Simulation summary

ZrTiNb2I12 [C2/m]; r2SCAN+D3(BJ); V/N 36.0 Å³ per atom
TaS2 (tantalum disulfide) [Cm]; rev-vdW-DF2; V/N 19.1 Å³ per atom [measured: TaS2 (Fmm2): volume = 35.06 Å³/atom (diffraction)]